DFT results

PBE predicts that Y3NiB5C2 (space group Cmcm) has a V/N of 11 A^3/atom. PBEsol gives Rb2Ca2AsSb (space group P4mm) (+0.5% biaxial strain in the (001) plane) a strain energy per atom of 0.166 meV atom⁻¹ and an avg. in-plane stress (+ = tension) of 0.173 GPa. r2SCAN+D3(BJ) predicts that Br2GeLa2 (space group R-3m, rhombohedral) has a V/N of 33 A^3/atom. PET-OMat-S (machine-learned potential) predicts that the Mn-Co-Pt-Pd compound MnCoPtPd (space group Pmm2, orthorhombic) (-0.5% axial strain in the [100] direction) has a strain energy per atom of 0.217 meV atom⁻¹ and a σ_uniaxial (tensile > 0) of -0.986 GPa. r2SCAN gives YLu2ScO6 (space group R3) (-0.5% biaxial strain in the (11-20) plane) a V/N of 14 A^3/atom. MS2 gives a 2D form of tantalum sulfide TaS2 (+1.5% in-plane biaxial strain) an electronic DOS in a window of about ±0.2 eV centered on the Fermi energy of 0.774 states/eV per atom, a strain energy per atom of 7.165 meV atom⁻¹ and a mean in-plane 2D stress (positive = tensile) of 2.369 N/m. PBE predicts that the cobalt iridium silicide Co3Ir2Si10 (space group R-3m, rhombohedral) (-2.4% biaxial strain parallel to (010)) has an electronic DOS in a window of about ±0.4 eV centered on the Fermi energy of 0.329 states/eV per atom. PET-OMAD-S+D3(BJ) (machine-learned potential) gives ordered Zr0.5Ti0.5Cl4 (space group P2, monoclinic) a bulk elastic modulus of 15 GPa. r2SCAN gives the cobalt platinum nickel silicide CoPt2NiSi4 (space group Pm, monoclinic) an average distance from the Si site to the atoms in its nearest-neighbour shell of 2.448 angstrom. PBEsol gives the Mg-Pd-Zn compound Mg2PdZn (space group P4/mmm, tetragonal) (-1% axial strain in the [110] direction) a V/N of 16 A^3/atom. MACE-MPA-0 (machine-learned potential) predicts that the scandium indium gallium oxide ScInGa2O6 (space group Cm, monoclinic) (+1% biaxial strain parallel to (001)) has a strain energy per atom of 1.633 meV atom⁻¹ and an avg. in-plane stress (+ = tension) of 2.100 GPa. PBEsol predicts that SnGeSi14 (space group P-42m) (remark: doubtful: the gap is so narrow that the bands may be inverted) has an electron effective mass m* of 0.26 m0. PBE predicts that MgZnO2 (space group P3m1) (-0.8% uniaxial strain along [11-20]) has a mean transverse strain ε_trans of 0.281 %. SevenNet-0+D3(BJ) (machine-learned potential) predicts that the magnesium cadmium tin oxide MgCdSn2O6 (space group R3, rhombohedral) has a min. optical phonon freq. at Γ (imag. as negative) of 114.9 cm⁻¹. HSEsol gives cubic perovskite O3PbTi a calculated minimum direct band gap of 2.656 eV. r2SCAN gives TiTaO4 (space group I41md) an electronic DOS in a window of about ±0.4 eV centered on the Fermi energy of 0.303 states/eV per atom, a spin polarization around the Fermi energy of 75.38 % and a maximum local spin moment of 0.741 μ_B. PET-MAD-S 1.6 (machine-learned potential) gives rhombohedral Sb (+2.25% biaxial strain parallel to (0001)) a V/N of 32 A^3/atom. Experimentally, unstrained Sb (R-3m) has a volume of 29.96 Å³/atom (4 K, diffraction). AM05 predicts that hexagonal NNi3 has a heat of formation of 0.0 eV/atom. SCAN gives MoNbS2Se2 (space group P3m1, trigonal) an electronic DOS in a window of about ±0.2 eV centered on the Fermi energy of 0.452 states/eV per atom. PBE+U gives the europium osmium boride EuOs2B2 (space group Fddd, orthorhombic) a heat of formation of -0.2 eV/atom. LDA gives a 2D form of CdMoO6Te (+1.5% in-plane biaxial strain) an average distance from each atom to its closest neighbor of 1.844 angstrom, a thickness between the outermost atoms of 7.532 angstrom, a distance from molybdenum to the closest atom in its first coordination shell of 1.684 angstrom and a maximum distance from Mo to its first-shell neighbors of 1.853 angstrom. MACE-MPA-0 (machine-learned potential) predicts that Mg6SnO7 (space group R-3m) has an elastic stiffness constant C44 of 28.93 GPa, a Poisson's ratio νH in the Hill approximation of 0.313, an aggregate compressional wave velocity VP of 7.218 km/s, a polycrystalline transverse sound velocity of 3.769 km/s and a Debye temperature (elastic) of 572.4 K. PBEsol gives the ruthenium palladium nickel germanide RuPd2NiGe2 (space group P-4m2, tetragonal) a V/N of 14 A^3/atom. rev-vdW-DF2 gives ScN (space group Fm-3m) (on the lattice of InN) a calculated minimum direct band gap of 1.074 eV. In experiments on unstrained ScN (rock-salt, Fm-3m), the smallest direct gap is 2.1 eV. PBEsol gives the iron hafnium niobium oxide FeHf2NbO8 (space group Cmm2, orthorhombic) a maximum local spin moment of 3.983 μ_B. Tersoff (force field) predicts that 3C-SiC (space group F-43m) (+2% biaxial strain in the (111) plane) has a V/N of 10 A^3/atom. As measured, unstrained SiC (F-43m) has a volume of 10.35 Å³/atom (diffraction). HSE06 predicts that the lithium cobalt chloride Li2CoCl4 (space group Cmmm, orthorhombic) (-4.5% biaxial strain parallel to (001)) has a maximum local spin moment of 2.678 μ_B. In experiments on unstrained Li2CoCl4 (Cmmm), the ordered moment is 2.1 μB (for Co, 1.5 K, zero-field neutron powder diffraction). PBEsol predicts that the tantalum tungsten molybdenum arsenide TaWMoAs3 (space group P-6m2, hexagonal) (lattice fixed to that of TaWMoP3) has an electronic DOS in a window of about ±0.4 eV centered on the Fermi energy of 0.407 states/eV per atom. PBE gives a sheet of SnS (+3% biaxial strain in its plane) a min. optical phonon freq. at Γ (imag. as negative) of 48.47 cm⁻¹. LDA gives the titanium arsenide TiAs (space group Fm-3m, cubic) a V/N of 16 A^3/atom. LDA gives HfO2 (space group P42/nmc) (at 6 GPa) a volumetric change of -2.493 %. RPBE predicts that HfO8Si2Sn (space group Immm, orthorhombic) has a hole effective mass (harmonic mean over directions) of 1.718 m0.